{"compound": "ZrNb₄Mn₅", "space_group": "P4/mmm", "method": "PBEsol", "average volume per atom [Å³/atom]": 14.2}
{"compound": "Y₆LuGaO", "space_group": "F-43m", "method": "SevenNet-l3i5 (machine-learned potential)", "average volume per atom [Å³/atom]": 25.4}
{"compound": "ordered Ba₀.₅Sr₀.₅ZnO₂", "space_group": "Amm2", "method": "WC", "average volume per atom [Å³/atom]": 14.5}
{"compound": "VNi₃", "space_group": "P6₃/mmc", "method": "SevenNet-l3i5 (machine-learned potential)", "average volume per atom [Å³/atom]": 11.0, "measured": "VNi3 (I4/mmm): volume 11.14 Å³/atom (diffraction)"}